HgIn2Te4 (I-4): calculated and measured properties

Volume. Calculations give 36.17 Å³/atom with PET-MAD-S 1.6 (machine-learned potential), 32.89 Å³/atom with LDA and 37.64 Å³/atom with PBE. Experiment gives 33.81 Å³/atom (diffraction).

Lattice constant c. Calculations give 12.22 Å with LDA. In the lab it is 12.37 Å (defect chalcopyrite, 298 K, structure assignment uncertain) and 12.447 Å (tetragonal, chalcopyrite type).

Band gap. Calculations give 0.47 eV with LDA, 1.04 eV with r2SCAN, 0.46 eV with LDA (VWN), 1.73 eV with PBEsol0, 0.62 eV with PBE+D3(BJ) and 0.56 eV with PBE. In the lab it is 0.86 eV (defect chalcopyrite, 298 K, structure assignment uncertain).